{"formula": "TaNBr", "sg": "P3m1, No. 156", "xc": "PBE+D3(BJ)", "volume per atom [Å³/atom]": 17.1}
{"formula": "tetrataenite (FeNi)", "case": "biaxially strained by +1% in the (001) plane", "xc": "PW91", "density of states N(E) averaged over approximately EF ± 0.2 eV [states/eV per atom]": 0.646, "average Fermi velocity [10⁵ m/s]": 4.465, "spin polarization near the Fermi level [%]": -47.85, "maximum local spin moment [μ_B]": 2.683, "measured": "unstrained Fe0.5Ni0.5 (alloy, Fm-3m): ordered moment 2.6 μB (for Fe, neutron diffraction and magnetometry)"}
{"formula": "CuAgTi₂", "sg": "P4mm, No. 99", "xc": "DFT (PBE)", "formation enthalpy [eV/atom]": -0.08}
{"formula": "Al6PAs3Sb2", "sg": "Pmm2", "xc": "DFT-LDA", "minimum optical phonon frequency ω_min at the Γ point (imaginary modes negative) [cm-1]": 49.61}
{"formula": "CuCo", "sg": "P-6m2, No. 187", "case": "biaxially strained by +2.25% in the (10-10) plane", "xc": "DFT-LDA", "magnetic moment per atom [μB/atom]": 0.73}
{"formula": "MoTiZr₂Si₈", "sg": "P2, No. 3", "xc": "DFT (PBE)", "density of states N(E) averaged over approximately EF ± 0.4 eV [states/eV per atom]": 0.291}
{"formula": "AlNiRhRu", "sg": "F-43m, No. 216", "xc": "DFT (PBE)", "remark": "doubtful", "formation enthalpy [eV/atom]": -0.31}
{"formula": "Fe₄NiMgO₈", "sg": "R3m, No. 160", "xc": "HSE06 hybrid DFT", "remark": "not the ground state", "theoretical VBM–CBM gap [eV]": 2.40, "measured": "Fe4NiMgO8 (alloy, Fd-3m): band gap 1.92 eV (nanostructure, UV-visible spectroscopy)"}
{"formula": "Hf₆BSn₂", "sg": "P-62m, No. 189", "xc": "DFT (PBE)", "ρ_calc [g/cm3]": 12.10, "⟨dNN⟩ [Å]": 2.758, "unit cell dimension a [Å]": 7.585, "c-axis lattice parameter [Å]": 3.635, "avg. 1NN shell distance (Hf site) [Å]": 2.946}
{"formula": "Sn₂CuAu", "sg": "C2/m, No. 12", "case": "-1% uniaxial deformation along [001]", "xc": "DFT (PBE)", "remark": "doubtful", "total energy per atom referenced to zero strain [meV atom⁻¹]": 0.901}
{"formula": "PdTi", "sg": "Pm-3m, No. 221", "case": "keeping the HfPd lattice", "xc": "r2SCAN meta-GGA", "density of states N(E) averaged over approximately EF ± 0.2 eV [states/eV per atom]": 1.532, "average Fermi velocity [10⁵ m/s]": 2.910, "spin polarization near the Fermi level [%]": 52.58, "maximum local spin moment [μ_B]": 0.834}
{"formula": "CaH₂O₂", "case": "nanosheet, under an in-plane biaxial strain of +0.75%", "xc": "HSE06@PBE", "conduction band minimum below the vacuum level [eV]": 1.01}
{"formula": "NiTi₃Si₄", "sg": "Pm, No. 6", "case": "-4.5% biaxial (100) strain at constant perpendicular cell length", "xc": "DFT (PBEsol)", "theoretical VBM–CBM gap [eV]": 0.00}
{"formula": "SnOS", "sg": "P3m1", "case": "on the lattice of PtOS", "xc": "vdW-DF", "remark": "without LO-TO splitting", "highest phonon wavenumber at q = 0 (without LO–TO splitting) [cm-1]": 412}
{"formula": "NiCo₂Pd", "sg": "P2₁/m, No. 11", "xc": "EAM (force field)", "volume per atom [Å³/atom]": 12.2}
{"formula": "PbZrSi₂Ge₄", "sg": "Pm, No. 6", "xc": "SevenNet-l3i5 (machine-learned potential)", "remark": "doubtful: it relaxed to a cell whose proportions differ from the given one's by over 8%", "formation enthalpy [eV/atom]": 0.04}
{"formula": "GaIn₂P₃", "sg": "Cc, No. 9", "xc": "HSE06@PBE", "theoretical Eg^dir [eV]": 1.481}
{"formula": "V₂GeO₂", "case": "nanosheet", "xc": "optB88-vdW", "density of states N(E) averaged over approximately EF ± 0.2 eV [states/eV per atom]": 0.649, "spin polarization near the Fermi level [%]": 42.45, "maximum local spin moment [μ_B]": 1.540}
{"formula": "PbBaOS", "sg": "R3m, No. 160", "case": "-2% uniaxial deformation along [0001]", "xc": "MACE-MPA-0 (machine-learned potential)", "volume per atom [Å³/atom]": 24.8}
{"formula": "MnCuS₂", "sg": "R-3m, No. 166", "case": "keeping the CuMnSe₂ lattice", "xc": "DFT (PBE)", "density of states N(E) averaged over approximately EF ± 0.2 eV [states/eV per atom]": 0.340, "average Fermi velocity [10⁵ m/s]": 5.288, "spin polarization near the Fermi level [%]": 99.18, "maximum local spin moment [μ_B]": 4.033}
{"formula": "V₂InAgO₆", "sg": "P4/mmm, No. 123", "case": "external pressure of 16 GPa", "xc": "DFT (PBEsol)", "magnetic moment per atom [μB/atom]": 0.02}
{"formula": "Hg₂Pb₂S₃Se", "sg": "P3m1, No. 156", "xc": "DFT (PBEsol)", "remark": "doubtful: the gap is so narrow that the bands may be inverted", "me* [m0]": 0.11}
{"formula": "AuCuIn2O4", "sg": "C2/m", "xc": "MACE-MPA-0+D3(BJ) (machine-learned potential)", "volume per atom [Å³/atom]": 14.6}
{"formula": "Ni₆PtMn", "sg": "P4/mmm, No. 123", "xc": "SevenNet-l3i5 (machine-learned potential)", "minimum optical phonon frequency ω_min at the Γ point (imaginary modes negative) [cm-1]": 103.4}
{"formula": "ordered CdS₀.₆₂₅Se₀.₃₇₅", "sg": "P3m1, No. 156", "xc": "PBE+D3(BJ)", "hole conductivity effective mass (directional harmonic mean) [m0]": 0.332}
{"formula": "Cd₃TeO₆", "sg": "P2₁/c, No. 14", "case": "+2% biaxial (001) strain at constant perpendicular cell length", "xc": "DFT (PBEsol)", "hole conductivity effective mass (directional harmonic mean) [m0]": 1.514, "mean in-plane stress σ∥ (positive = tensile) [GPa]": 5.821}
{"formula": "Ni₂PdIrSi₂Ge₂", "sg": "Pm, No. 6", "case": "biaxially strained by -0.75% in the (001) plane", "xc": "DFT (PBEsol)", "longest Si bond length in the first coordination shell [Å]": 2.721, "εzz (z normal to the (001) plane) [%]": 0.814}
{"formula": "Hf₂BiKO₆", "sg": "Amm2, No. 38", "case": "biaxially strained by +4.5% in the (001) plane", "xc": "HSE06@PBE", "theoretical Eg^dir [eV]": 4.933}
{"formula": "Sn₂Ni₃Pt₃", "sg": "P-4m2, No. 115", "case": "ε = -2.4% along [110], all other strain components zero", "xc": "vdW-DF-cx", "remark": "doubtful", "density of states N(E) averaged over approximately EF ± 0.2 eV [states/eV per atom]": 0.386}
{"formula": "rock-salt AgI", "case": "+1.6% biaxial (001) strain at constant perpendicular cell length", "xc": "DFT (PBEsol)", "total energy per atom referenced to zero strain [meV atom⁻¹]": 4.188, "mean in-plane stress σ∥ (positive = tensile) [GPa]": 1.501}
{"formula": "ordered ZrS₁.₅Se₀.₅", "sg": "P3m1, No. 156", "xc": "r²SCAN+rVV10", "remark": "without LO-TO splitting", "highest phonon wavenumber at q = 0 (without LO–TO splitting) [cm-1]": 341}
{"formula": "rhombohedral AlBiO₃", "sg": "R3c, No. 161", "xc": "DFT (PBEsol)", "ρ_calc [g/cm3]": 8.573, "⟨dNN⟩ [Å]": 1.974, "unit cell dimension a [Å]": 5.363, "c-axis lattice parameter [Å]": 13.25, "average distance from the Bi site to its 6 nearest neighbors [Å]": 2.407, "measured": "density 8.201 g/cm³ (perovskite, from unit-cell volume), a = 5.375, c = 13.391 Å (powder)"}